DFT results

At the PBEsol level, InAl4P5 (R3m) (remark: without LO-TO splitting) shows a top zone-centre optical mode of 465 cm-1. At the LDA level, Pb2SeTe (Pmm2) (+1.6% uniaxial strain along [010]) (remark: without LO-TO splitting) shows a top zone-centre optical mode of 94 cm-1. According to r2SCAN, cubic Ba2GaVO6 (Fm-3m) (remark: without LO-TO splitting) has a top zone-centre optical mode of 727 cm-1. According to PET-OMat-S (machine-learned potential), trigonal Cd3Ga2 (P-3m1) (on the lattice of Ag3Ga2) (remark: without LO-TO splitting) has a top zone-centre optical mode of 214 cm-1. According to PBEsol, rhombohedral Mo2Mn3Si (R-3m) (on the lattice of Nb2Mn3Si) (remark: without LO-TO splitting) has a top zone-centre optical mode of 494 cm-1. At the PBEsol level, tetragonal CdGa2Se4 (cadmium gallium selenide) (P-42m) (remark: without LO-TO splitting) shows a top zone-centre optical mode of 264 cm-1. In the lab, CdGa2Se4 (I-4) shows a highest zone-centre phonon of 257 cm⁻¹ (single crystal, room-temperature Raman). At the PBEsol level, rhombohedral MgZnSe2 (R3m) (+1.5% biaxial strain in the (0001) plane) (remark: without LO-TO splitting) shows a top zone-centre optical mode of 287 cm-1. At the PBEsol level, tetragonal K4IClBr2 (I-4) (remark: without LO-TO splitting) shows a top zone-centre optical mode of 144 cm-1.